DFT results

compound	symmetry	case	experiment	theory	result
orthorhombic LaGaO3	Pnma	-	band gap 4.4 eV	RS-DDH	calculated width of the largest electronic gap close to EF 5.865 eV; calculated occupied-unoccupied gap 5.865 eV
tetragonal Ti-Co-In compound Ti2Co2In	P4/mbm	(101)-oriented surface, 10.7 Å thick film	-	r2SCAN meta-GGA	specific surface energy 2.0 J/m^2
tetragonal Cs2NbSeCl5	I4mm	-	-	PET-OMAD-S+D3(BJ) (machine-learned potential)	elastic stiffness coefficient c44 12.11 GPa; ν (Hill average) 0.282; polycrystalline longitudinal sound velocity 2.729 km s⁻¹; transverse acoustic velocity vT in polycrystalline form 1.504 km s⁻¹; Debye characteristic temperature from elastic data 165.0 K
orthorhombic molybdenum rhenium selenide (MoReSe4)	Pmmn	sheet, 2-layer stack	-	r2SCAN+SOC	DOS within ~0.2 eV of EF 0.470 states/eV per atom
tetragonal hafnium zirconium carbide (HfZr2C3)	I4/mmm	-	-	SevenNet-l3i5 (machine-learned potential)	volume 13 Å³ per atom
monoclinic MnSbS2Br	C2/m	Cr(Mn) center (next to 4 Br and 2 S), dopant: Cr, 25%	-	revTPSS	total magnetization of the cell 19 μ_B; highest spin moment of any atom 4.461 μ_B
cubic Mn-Al compound MnAl	Pm-3m	Mg(Al) center, substitution level 1/16	-	HSE06 hybrid DFT	substitution energy E_sub 0.4 eV
RuGa2Al6	P31m	neutral N interstitial, 27-atom cell, from the pure elements	-	r2SCAN meta-GGA	defect formation energy -0.6 eV